Calculated properties

DFT (PBEsol) predicts that Ge5SiN8 [F-43m] (-3% biaxial strain in the (001) plane) has a mean atomic volume of 9 Å3/atom.
WC gives the Ti-W-Al-Co compound TiWAl2Co2 [Pm] a near-Fermi-level density of states (DOS, window half-width ≈ 0.4 eV) of 1.065 states/eV per atom.
DFT (PBE) gives calcite-type GaBO3 [R-3c] a density ρ of 4.785 g/cm3, an average nearest-neighbor distance ⟨dNN⟩ of 1.512 angstrom, a lattice parameter a of 4.628 angstrom, a unit-cell edge length c of 14.43 angstrom and an average distance from the Ga site to its 6 nearest neighbors of 2.023 angstrom. Experimentally, it has a = 4.566, c = 14.176 Å (single crystal, 100 K, single-crystal X-ray diffraction).
DFT (PBEsol) predicts that ordered In0.5Sc0.5N [P4/mmm] has a bulk modulus K of 194 GPa.
GFN1-xTB (tight binding) gives ordered CGe0.5Si0.5 [R3m] a mean atomic volume of 12 Å3/atom.
DFT (PBEsol) gives ordered Cd0.5Zn0.5O [R3m] ((0001) plane strained biaxially by -1%) a mean atomic volume of 14 Å3/atom.
r2SCAN+rVV10 gives ordered MoS0.5Se1.5 [P-3m1] (20% unlike-species pairs, P-3m1 ordering) a mean atomic volume of 20 Å3/atom.
DFT (PBEsol) gives sodium lithium sulfide (Na5LiS6) [Amm2] ((010) plane strained biaxially by +0.8%) a distance from S to its farthest first-shell neighbor of 2.165 angstrom and an out-of-plane strain ε⊥ for the (010) orientation of -0.508 %.
PET-OMAD-S (machine-learned potential) gives the Rh-Cu-Al compound RhCu2Al6 [P2/m] a Hill shear modulus of 53.04 GPa, a VRH-averaged elastic modulus E of 136.5 GPa, an isotropic Poisson ratio (VRH) of 0.286, a polycrystalline longitudinal sound velocity of 6.277 km s⁻¹, a transverse wave speed cT in a polycrystalline solid of 3.434 km s⁻¹ and a Debye temperature derived from elastic moduli of 451.7 K.
DFT (PBEsol) gives the Li-Mg-In compound LiMgIn2 [F-43m] (pressurized to 6 GPa) a mean atomic volume of 19 Å3/atom.
DFT (PBEsol) predicts that MnFe3 [P4/mmm] has a lattice parameter a of 2.766 angstrom, a unit-cell edge length c of 5.622 angstrom, a density ρ of 8.586 g/cm3, an average nearest-neighbor distance ⟨dNN⟩ of 2.406 angstrom, a min. Mn–1NN distance of 2.403 angstrom and a distance from Mn to its farthest first-shell neighbor of 2.403 angstrom.
DFT (LDA) predicts that magnesium lead arsenide (MgPbAs2) [P3m1] has a mean atomic volume of 28 Å3/atom.
HSE06@PBE predicts that BAlN2 [P3m1] has a calculated Eg (direct) of 6.272 eV.
DFT (PBEsol) gives cadmium beryllium selenide (Cd5BeSe6) [P-3m1] a density ρ of 6.916 g/cm3, an average nearest-neighbor distance ⟨dNN⟩ of 2.732 angstrom, a lattice parameter a of 3.872 angstrom, a unit-cell edge length c of 19.32 angstrom and an average distance from the Be site to its 6 nearest neighbors of 2.572 angstrom.
DFT (r2SCAN) predicts that SrSbP [P4/nmm] (+2.4% biaxial strain in the (001) plane, other dimensions held) has an average nearest-neighbor distance ⟨dNN⟩ of 2.654 angstrom, a min. Sr–1NN distance of 3.040 angstrom and a distance from Sr to its farthest first-shell neighbor of 3.322 angstrom.
DFT (r2SCAN) gives Na4GeO3 [Cc] a mean atomic volume of 15 Å3/atom.
hybrid DFT (HSE06) predicts that ordered Ga0.5In0.5N [P3m1] has a calculated electronic band gap of 1.6 eV. In the lab, Ga0.5In0.5N (alloy, wurtzite, P63mc) shows a band gap of 1.75 eV (film, 295 K, optical absorption).
DFT (PBE) predicts that L12 La3In [Pm-3m] has a lattice parameter a of 5.077 angstrom, a density ρ of 6.743 g/cm3 and an average nearest-neighbor distance ⟨dNN⟩ of 3.590 angstrom. Experiment gives it a = 5.07 Å (L1_2).
PBE+D3 predicts that Mg3Bi2S2Cl8 [C2/m] (remark: doubtful: it includes the strain energy of another functional's geometry) has a formation energy per atom of -1.3 eV atom⁻¹.
r2SCAN+SOC gives Sn2GeTe3 [P-3m1] (+2.4% [1-100] uniaxial strain) a mean atomic volume of 31 Å3/atom.
DFT (LDA) gives MoTaS2Se2 [P3m1] (pressurized to 4.5 GPa) a DOS(EF) of 0.512 states/eV per atom.
DFT (r2SCAN) predicts that rubidium iron fluoride (RbFeF4) [P4/mmm] ((001) plane strained biaxially by +2%) has a lattice parameter a of 3.960 angstrom, a unit-cell edge length c of 6.348 angstrom, a density ρ of 3.624 g/cm3, an average nearest-neighbor distance ⟨dNN⟩ of 2.110 angstrom, a min. Rb–1NN distance of 3.089 angstrom and a distance from Rb to its farthest first-shell neighbor of 3.089 angstrom.
DFT (PBEsol) gives B3Sb2As [Imm2] a mean atomic volume of 16 Å3/atom.
optB88-vdW predicts that Hg3SeTe2 [P3m1] (-1.2% [0001] uniaxial strain) has an E(ε) − E(0) of 0.703 meV atom⁻¹ and an applied uniaxial stress (σ > 0 for tension) of -0.532 GPa.